r2SCAN run on (010) orthorhombic GdZn3 surface (Pnma, no. 62) finished: vacuum work function = 3.2 eV
r²SCAN+U run on monoclinic Na6Ni3MnSb2O12 (P2, no. 3) finished: bulk modulus = 114 GPa
BEEF-vdW, on RPBE's structures run on Heusler Au2ZrIn (Fm-3m), (110) surface finished: BEEF-vdW hydrogen adsorption energy E_ads = 0.12 eV, ΔE_CO* (BEEF-vdW) = -1.26 eV, ΔE_H* − ΔE_CO* (BEEF-vdW) = 1.38 eV
r2SCAN run on (011) orthorhombic Nd2MnN3 surface (Immm, no. 71) finished: vacuum work function = 4.9 eV
r2SCAN run on orthorhombic Hf2NbMn3 (Amm2, no. 38) finished: mean formation energy of a set of vacancies = 2.46 eV
r²SCAN+U run on triclinic Mg3CrV16O36 (P1, no. 1) finished: modulus of elasticity in shear = 42 GPa, Young's modulus (Y) = 106 GPa
r²SCAN+rVV10 run on (101) orthorhombic SmRhBi surface (Pnma, no. 62) finished: surface energy σ = 1.2 J m-2
r2SCAN run on Hf3P (P42/n), (110) surface finished: vacuum work function = 3.2 eV
r²SCAN+rVV10 run on 4H-ZnS (P63mc) finished: flatness of the equilibrium crystal shape = 1, mean specific surface energy of the Wulff polyhedron = 0.77 J m-2, formation energy E_f of 5 nm NPs = -0.850 eV atom⁻¹
r2SCAN run on rhombohedral Sr2IrSi (R3m, no. 160) finished: V/N = 31 Å^3/atom
r²SCAN, against HSE06's band edges run on tetragonal ordered BeSn0.5Si0.5P2 (I-4, no. 82), Ni_i center finished: donor transition level below the conduction band minimum = 1.45 eV, ionization energy of the deepest defect level, measured from the nearer band edge = 0.19 eV
r2SCAN run on hexagonal ScAl3C3 (P6_3/mmc, no. 194) finished: calculated electronic band gap = 0.3 eV
r2SCAN run on (310) tetragonal Sr3Ag2 surface (P4/mbm, no. 127) (remark: on (310), next to Sr) finished: energy of dissociatively adsorbed N2 with adjacent fragments, using the r²SCAN functional = -1.12 eV
r2SCAN run on hexagonal Sc5MgIn3 (P6_3/mcm, no. 193) (remark: the magnetic order is undecided) finished: total magnetic moment per atom = 0.0 μB per atom
r2SCAN run on monazite SmPO4 finished: ρ = 5.72 g cm⁻³, decomposition energy ΔEd (compound minus competing phases) = -158 meV atom⁻¹
r2SCAN run on orthorhombic TaNiB (Cmcm, no. 63) finished: formation energy from the elements = -0.6 eV atom⁻¹
HSE06 run on triclinic ordered Hf0.75Zr0.25O2 (P-1, no. 2) finished: calculated electronic band gap = 5.5 eV
r2SCAN run on (201) orthorhombic YPdSn surface (Pnma, no. 62) finished: surface energy σ = 1.2 J m-2
HSE06 run on Mg2ZnO3 (Cmc21) finished: V/N = 12 Å^3/atom
r2SCAN run on (110) monoclinic Sr2Pd2In surface (C2/c, no. 15) finished: vacuum work function = 2.3 eV
r²SCANh run on orthorhombic Rb2MoS4 (Pnma, no. 62) finished: V/N = 31 Å^3/atom; vs measured: volume 30.18 Å³/atom (293 K, diffraction)
r2SCAN run on monoclinic AuSi15C16 (Cm, no. 8) finished: formation energy from the elements = -0.1 eV atom⁻¹
RPBE run on (111) cubic FeCo3 surface (Pm-3m, no. 221) finished: E_ads(H) from RPBE = -0.48 eV, E_ads of OH (RPBE) = -0.19 eV, E_ads(H) − E_ads(OH) (RPBE) = -0.29 eV
r2SCAN run on LiMg6GaO8 (P4/mmm) finished: ρ = 3.96 g cm⁻³, decomposition energy ΔEd (compound minus competing phases) = 44 meV atom⁻¹, cohesive energy per atom = 5.08 eV atom⁻¹